DFT results

ordered Hf₀.₆Zr₀.₄S₀.₂Se₁.₈ (P3m1), neutral vacancy on the Zr sublattice (site 2 of 2), 45-atom supercell by HSE06+D3(BJ) (remark: doubtful: the moment doesn't fit the electron count, so bands are partly filled on this k-mesh) → calculated energy separation between the highest filled and lowest empty states 0.000 eV, M_tot per cell 2.999 Bohr magnetons, maximum site-projected spin moment 0.336 Bohr magnetons
Zn2SnSe4 (P-42m), neutral Se vacancy, 28-atom cell, from the pure elements by PET-OMAD-S (machine-learned potential) → defect formation energy 1.59 eV
TiMoSe₃Te (P3m1), neutral Te-on-Se antisite defect (site 3 of 3), 24-atom supercell, referenced to the pure elements by r²SCAN+D3(BJ) → defect formation energy 0.79 eV
Ti2Ta, (10-11) film, about 9 Å thick by HSE06 → DOS within ~0.2 eV of E_F 1.293 states/eV per atom
La₃NiIr₂Zn₃ (P6̄2m) by LAK → DOS within ~0.4 eV of E_F 0.547 states/eV per atom
Ca₂MgGa₃Al₄ (P4̄m2), neutral Mg-on-Ca antisite defect, 30-atom supercell by r²SCAN → average outward breathing displacement of the defect's nearest neighbours -0.014 angstrom, max. displacement of host atoms 0.085 angstrom
Ti₄InGeN₂ (P6̄m2), (112̄0) surface plane, 7.6 Å thin film by r²SCAN → vacuum work function 3.55 eV
PdTe5 (P2/m), (100) surface, 10.2 Å film by HSE06 → DOS within ~0.2 eV of E_F 0.479 states/eV per atom
PbMn2I6 (C2/m), neutral Pb-on-I antisite (next to 1 Mn and 2 Pb), 36-atom cell by HSE06+D3(BJ) → calculated maximum bandgap in the neighbourhood of the Fermi energy 1.110 eV, calculated energy separation between the highest filled and lowest empty states 1.110 eV, M_tot per cell 39 Bohr magnetons, maximum site-projected spin moment 4.551 Bohr magnetons
Mo2Se3Te (C2/m) by PET-OMat-S+D3(BJ) (machine-learned potential) → mean atomic volume 20.9 Å³/atom
MgGa6Al (P4/mmm), neutral Al vacancy, 32-atom cell, from the pure elements by PBEsol → defect formation energy 0.18 eV
LaGe (Cmcm), (100) surface plane, 11.3 Å thin film by HISS → calculated bandgap energy 0.00 eV; vs measured: bulk LaGe (Pnma): band gap = 0 eV (a metal, no gap)
Ba₂CaMoO₆ (C2/m), (010) surface plane, 5.9 Å thin film by HSE12s+SOC → calculated bandgap energy 3.94 eV
rutile-type IrO₂ by HISS → DOS within ~0.4 eV of E_F 0.368 states/eV per atom
ZrRh₅In₄ (P4/mmm), (110) surface plane, 6.9 Å thin film by HSE06 → DOS within ~0.2 eV of E_F 0.436 states/eV per atom
ordered Mg₀.₂₅Hg₀.₇₅Se₀.₅Te₀.₅ (Pmm2), Cu on the Hg site (next to 2 Se and 2 Te), 1 out of 12 by MACE-MPA-0 (machine-learned potential) → substitution energy 0.09 eV
ordered Ga₀.₇₅Al₀.₂₅P₀.₅Sb₀.₂₅As₀.₂₅ (P1) by r²SCAN → directional harmonic mean hole mass ⟨1/m_h*⟩⁻¹ 0.192 m₀, Ga₃AlP₂Sb₂–Ga₃AlP₂As₂ mixing energy (Pm endmembers as reference) 12.84 meV/atom
AgPd4Sn (F-43m) by PBEsol → mean atomic volume 16.7 Å³/atom
Sc₂RuNi (Fm3̄m), (110) surface plane, 6.7 Å thin film by r²SCAN+rVV10 → DOS within ~0.2 eV of E_F 0.636 states/eV per atom
CrIr (P4/mmm), (101) surface plane, 4.3 Å thin film by HISS → calculated bandgap energy 0.00 eV
MgCu2SiSe4 (Pmn21), Ag substituting for Cu, 1 in 8 by r²SCAN → a-axis length 7.976 angstrom, length of lattice vector b 6.834 angstrom, lattice parameter c 6.555 angstrom, average nearest-neighbor distance at the 4-coordinate dopant site 2.609 angstrom, volume change per atom 1.673 %
Nb6Mo5Al (C2/m), neutral Mo vacancy (site 2 of 3), 24-atom cell, from the pure elements by OFR2 (remark: doubtful: it includes the strain energy of another functional's geometry) → defect formation energy 3.00 eV
Pd₈Ag (I4/mmm), (100) surface plane, 8.3 Å thin film by PBEsol+DMFT → largest screened d-shell local moment in the paramagnetic phase 0.157 Bohr magnetons, largest unscreened (instantaneous) d-shell local moment 0.721 Bohr magnetons, quasi-particle mass in units of the bare band mass 1.284
Ni₂Sn (P6₃/mmc), (101̄0) surface plane, 11.0 Å thin film by LDA → vacuum work function 4.85 eV